When SrGa2Sb2 (space group P2/m) is calculated with r²SCAN, the heat of formation is -0.6 eV atom⁻¹.

When AgAlCd2Se4 (space group Pmn21) is calculated with HSE, the heat of formation is -0.8 eV atom⁻¹.

We ran r²SCAN on PdPt8 (space group I4/mmm) and found that its heat of formation is 0.0 eV atom⁻¹.

We ran r²SCAN on NbVW2 (space group Immm) and found that its heat of formation is 0.0 eV atom⁻¹.

We ran HSE on InLiO4Sn (space group Imma) and found that its heat of formation is -1.7 eV atom⁻¹.

We ran vdW-DF3-opt2 on TaNb3Te8 (space group P-3m1) (no spin) and found that its heat of formation is -0.4 eV atom⁻¹.

When Ca2Co4Ge3P (space group P4mm) is calculated with GGA-PBEsol, the heat of formation is -0.6 eV atom⁻¹.

We ran r²SCAN on InMoO4 (space group Cmmm) and found that its heat of formation is -1.9 eV atom⁻¹.

As measured, Rb2CrO4 (Pnma) has a formation enthalpy of -338 kcal/mol, or -2.094 eV/atom (298 K). We ran r²SCAN on Rb2CrO4 (space group Pnma) and found that its heat of formation is -2.1 eV atom⁻¹.

When NaO12V4Zn3 (space group R-3) is calculated with r2SCAN+U, the heat of formation is -2.1 eV atom⁻¹.

We ran rev-vdW-DF2 on Ga2Mg2Se5 (space group P-3m1) and found that its heat of formation is -0.9 eV atom⁻¹.

Experiment gives NbO2 (I41/a) a formation enthalpy of -796.2 kJ/mol (298 K). We ran r2SCAN+rVV10 on niobium dioxide (space group P21/c) and found that its heat of formation is -2.8 eV atom⁻¹.

Experimentally, NiSc (Pm-3m) has a formation enthalpy of -89.3 kJ/mol (give or take 0.024, by direct synthesis calorimetry). When NiSc (space group Pm-3m) is calculated with GGA-PBEsol, the heat of formation is -0.5 eV atom⁻¹.

We ran r2SCAN+U on Ag2GeNiO4 (space group P2/m) and found that its heat of formation is -1.2 eV atom⁻¹.

We ran r²SCAN on Mn6O12Sb (space group R-3) and found that its heat of formation is -1.9 eV atom⁻¹.

We ran HSEsol on CdCsSmTe3 (space group Cmcm) and found that its heat of formation is -1.3 eV atom⁻¹.